Compound  Symmetry  System  measured  Functional  Average volume per atom [Å³/atom]
potassium nickel oxide (K<sub>2</sub>NiO<sub>3</sub>)  C2/m  -  -  r2SCAN  18.8
δ-SrSiO<sub>3</sub>  -  -  SrSiO3 (C2/c): volume 14.92 Å³/atom (293 K, diffraction)  r2SCAN  14.2
ThURh2  F-43m  -  -  PBE  18.9
intermetallic Mg<sub>2</sub>Hf<sub>8</sub>Re<sub>3</sub>Rh<sub>7</sub>  R3m  -  -  PBE  17.1
ZrPH  P-6m2  -  -  r²SCAN+rVV10  12.9
WSe2  Pnma  -  WSe2 (P63/mmc): volume 20.15 Å³/atom (diffraction)  PBE  25.0
intermetallic Zr<sub>3</sub>Zn  Pm-3m  -  -  LDA  19.1
strontium zinc arsenide (SrZn<sub>2</sub>As<sub>2</sub>)  I4/mmm  -  -  HSEsol  21.3
BiB<sub>2</sub>AsO<sub>6</sub>  Pc  -  -  r2SCAN  13.5
potassium arsenide (KAs<sub>2</sub>)  C2/m  -  -  r²SCAN+rVV10  28.6
titanium copper phosphide (Ti<sub>4</sub>Cu<sub>2</sub>P<sub>3</sub>)  Amm2  -  -  r2SCAN  13.6
Bi2GaTe2Br5  P-1  -  -  r²SCAN+rVV10  32.7
SrLaMgReO6  P21  -  -  r2SCAN  12.4
intermetallic Pt<sub>2</sub>BeAl<sub>2</sub>  P-3m1  -  -  r2SCAN  14.7
intermetallic Mn<sub>2</sub>Ni<sub>4</sub>AlSn  P4/mmm  -  -  r2SCAN  12.8
NaTlSe2  R-3m  -  -  HSEsol  24.5
calcium lead iron oxide (CaPbFe<sub>2</sub>O<sub>6</sub>)  R32  -  -  r²SCAN+rVV10  10.9
intermetallic ScPtGa  Pnma  -  -  PBE  17.6
cesium cobalt phosphide (CsCoP)  P4/nmm  -  -  r2SCAN  30.1
intermetallic CaCuAuGa<sub>2</sub>  P4/nmm  -  -  r2SCAN  18.9
actinium nickel iodide (Ac<sub>6</sub>NiI<sub>10</sub>)  P-1  -  -  r²SCAN+rVV10  45.1
Tl2Be3S4  Ibam  -  -  r2SCAN  19.4
BeB2C2  Pmmn  -  -  PBE  7.8
Ti4VO5  C2/m  no spin  -  r2SCAN  10.5
Mg2P3I  C2/c  -  -  r²SCANh  23.6
gamma-MoC  P-6m2  -  -  r2SCAN  10.4
PbFCl-type NdOCl  -  -  volume 18.25 Å³/atom (diffraction)  PBE  19.0
potassium neodymium telluride (KNdTe<sub>2</sub>)  Fd-3m  -  KNdTe2 (R-3m): volume 36.97 Å³/atom (diffraction)  PBE  37.8
ordered Sr<sub>0.5</sub>Ca<sub>0.5</sub>CuP  P6<sub>3</sub>/mmc  -  -  HSE06  19.8
intermetallic KLi<sub>2</sub>Bi  Fm-3m  -  -  HSE06  24.6
lithium chromium technetium oxide (LiCrTc<sub>2</sub>O<sub>6</sub>)  R3  -  -  r2SCAN  10.2
calcium gallium nitride (CaGaN)  P4/nmm  -  volume 16.05 Å³/atom (diffraction)  r2SCAN  15.9